Calculated properties

K2LuTlI6 [R3]; PBEsol; elastic Debye temperature: 86.49 K
TiCoSi [P-62m]; r²SCAN (remark: doubtful); resistivity from phonons at 300 K (in the basal plane): 162.7 μΩ cm; resistivity from phonons at 300 K (along c): 52.56 μΩ cm; electron-phonon coupling constant λ: 0.395; electrons' mean free path at 300 K: 2.185 nm
Al5B2P2Sb5 [R3m], keeping the Al5B2P2As5 lattice; r²SCAN; mean distance to the nearest neighbour: 2.301 Å; mean distance from the Sb site to its first shell of neighbours: 2.380 Å
MgYIr2Ge2 [P-3m1]; SevenNet-0 (machine-learned potential); bulk modulus: 129 GPa
SrAg2S2 [P-3m1]; PET-OMAD-S (machine-learned potential); elastic constant C44: 22.20 GPa; Poisson's ratio (Hill average): 0.328; longitudinal speed of sound in a polycrystal: 4.090 km/s; transverse speed of sound in a polycrystal: 2.070 km/s; elastic Debye temperature: 249.4 K
V2TiSiC4 [P3m1]; PET-OMAD-S (machine-learned potential); shear modulus (Hill average): 75.49 GPa; Young's modulus (Hill average): 200.5 GPa; elastic constant C11: 305.4 GPa; elastic constant C12: 134.6 GPa; elastic constant C13: 140.4 GPa; elastic constant C33: 306.0 GPa
GePb3C3Sn [Pmm2]; r²SCAN+rVV10; volume: 21 Å³ per atom
Pd3In2S2 [R-3m]; PBEsol; volume: 18 Å³ per atom
Sr4As2ClBr [P2/m]; PBEsol; energy of formation: -1.7 eV per atom
Li3ClI2 [Imm2], ε_biax = -1.5% in the (001) plane; r²SCAN; lowest optical phonon at the zone centre (negative if imaginary): 43.38 cm⁻¹; mean electronic relative permittivity: 2.911; long-wavelength refractive index (mean over directions): 1.706
Rb2ThSnS4 [P2/m]; HSE06 (remark: without LO-TO splitting); top optical phonon: 291 cm⁻¹
MnP-type VS, ε_biax = -1% in the (001) plane; r²SCAN; lowest optical phonon at the zone centre (negative if imaginary): 135.5 cm⁻¹
CoC2N2S2 [C2/m], at 2 GPa; PBEsol+DMFT; largest lasting moment of a d shell in the paramagnet: 2.754 μB; largest instantaneous moment of a d shell: 2.816 μB
MnCo2Ge [Fm-3m], at 7.5 GPa; r²SCAN; lattice constant a: 5.623 Å; density: 9.167 g/cm³; mean distance to the nearest neighbour: 2.435 Å; shortest distance from Ge to its first shell of neighbours: 2.435 Å; longest distance from Ge to its first shell of neighbours: 2.435 Å; change in volume: -3.220 % [experiment: MnCo2Ge (Fm-3m) at ambient pressure: a = 5.749 Å]
BaSeI [Immm]; PET-MAD-S 1.6 (machine-learned potential); shear modulus (Hill average): 8.46 GPa; Young's modulus (Hill average): 21.92 GPa; Poisson's ratio (Hill average): 0.296; longitudinal speed of sound in a polycrystal: 2.528 km/s; transverse speed of sound in a polycrystal: 1.360 km/s; elastic Debye temperature: 130.5 K
NbFeIr6 [P-6m2]; HSE06 (remark: not the ground state); theoretical band gap: 0.0 eV